Computed values

According to HSE, Cu₃S₂TaTe₂ (space group Cmm2) (at 2 GPa) has a calculated E_g^dir of 2.352 eV.

According to HISS, Ba₃S₈Sn₂Sr (space group C2) has a calculated E_g^dir of 4.176 eV.

According to B3PW91, As₂BRb₃ (space group C2/c) (+5.4% shear strain between [001] and [010]) has a calculated E_g^dir of 2.892 eV.

According to DD-r2SCANH, BaMgMoO₆Sr (space group F4̄3m) (at 5 GPa) has a calculated E_g^dir of 4.314 eV.

According to HSE, Cs2SeCl4Br2 (space group I4/mmm) (+3% biaxial strain in the (001) plane, other dimensions held) has a calculated E_g^dir of 3.261 eV.

According to B1WC, BaBi₂O₄ (space group C2/m) has a calculated E_g^dir of 3.760 eV.

According to DFT-LDA, FH₂K₃ (space group Immm) (at 3 GPa) has a calculated E_g^dir of 3.728 eV.

At the optB88-vdW level, Pb₅STe₄ (space group C2/m) shows a calculated E_g^dir of 0.698 eV.

At the LC-ωPBE level, Mg₂N₂Zn (space group I4/mmm) (at 8 GPa) shows a calculated E_g^dir of 6.192 eV.

At the HSE level, Al₄CdP₄Te (space group R3m) (on the lattice of CdAl4P4Se) shows a calculated E_g^dir of 1.712 eV.

According to r²SCAN, GaAlN2 (space group P4/nmm) (at 10 GPa) has a calculated E_g^dir of 3.216 eV.

At the HSE level, zinc tin nitride (space group R3̄m) shows a calculated E_g^dir of 2.155 eV.

At the GW (G₀W₀@r2SCAN) level, Ge₂Nb₂O₇ (space group C2/m) shows a calculated E_g^dir of 2.799 eV.

According to HSE, Mg₂N₂Sr (space group P3̄m1) (+1.5% uniaxial strain along [1-100]) has a calculated E_g^dir of 2.818 eV.

According to r²SCAN, GaIn₂N₄Y (space group P4̄2m) (on the lattice of YScIn2N4) has a calculated E_g^dir of 1.098 eV.

At the r²SCAN level, AgInS₃Zn (space group Cm) (on the lattice of AgCdInS3) shows a calculated E_g^dir of 0.712 eV.

At the GGA-PBEsol level, BaBr₄Cs₂I₂Mg (space group I4/mmm) shows a calculated E_g^dir of 3.821 eV.

According to HSE, CdPb₅Se₆ (space group C2/m) has a calculated E_g^dir of 1.225 eV and a m_h* (harmonic average over directions) of 0.465 mₑ.

At the RS-DDH+SOC level, Br₆Ca₂Pb (space group C2/m) (-1.2% biaxial strain in the (001) plane) shows a calculated E_g^dir of 4.659 eV.

At the HSE level, Au2InGaO4 (space group Pnnm) shows a calculated E_g^dir of 1.110 eV.

At the HSE06+D3 level, Hf2S3Se (space group Pm) (-1.5% biaxial strain in the (100) plane) shows a calculated E_g^dir of 1.490 eV, an energy difference ΔE with respect to the unstrained lattice of 5.792 meV per atom and an average in-plane stress (σ_xx + σ_yy)/2 (tensile > 0) of -2.585 GPa.

At the HSE level, Ga₂N₄ZnZr (space group I4̄) shows a calculated E_g^dir of 4.023 eV.

According to HSE, BiTeF (space group P63mc) has a calculated E_g^dir of 1.980 eV.

At the DFT-LDA level, titania (space group C2/m) shows a calculated E_g^dir of 2.645 eV. In the lab, TiO2 (anatase, I41/amd) shows a smallest direct gap of 3.5 eV.

According to r²SCAN, CuMgP₂Y (space group P3m1) has a calculated E_g^dir of 1.455 eV.

At the HSE level, InGa5AlSb7 (space group R3m) shows a calculated E_g^dir of 0.632 eV.

According to HSE, Al₅AsPSb₃ (space group Imm2) has a calculated E_g^dir of 1.610 eV.

According to vdW-DF-cx, barium nitride hydride (space group P3̄m1) has a calculated E_g^dir of 1.520 eV.

According to GGA-PBEsol, AlInMo₂O₈ (space group P3̄m1) (+1% biaxial strain in the (0001) plane, other dimensions held) has a calculated E_g^dir of 3.219 eV.

According to SCAN0, hexagonal magnesium boron nitride (+3% uniaxial strain along [1-100]) has a calculated E_g^dir of 3.158 eV.

According to HSE, lithium peroxide (space group P4₂/mnm) (+0.8% uniaxial strain along [100]) has a calculated E_g^dir of 5.948 eV, an energy difference ΔE with respect to the unstrained lattice of 0.026 meV per atom and an axial stress under uniaxial loading (tensile positive) of 0.132 GPa. In the lab, unstrained LiO (P63/mmc) shows an optical gap of 3.0 eV (powder, 295 K, UV/Vis diffuse reflectance).

At the HISS level, AlF₆Rh (space group R3̄) shows a calculated E_g^dir of 5.687 eV and a m_h* (harmonic average over directions) of 3.903 mₑ.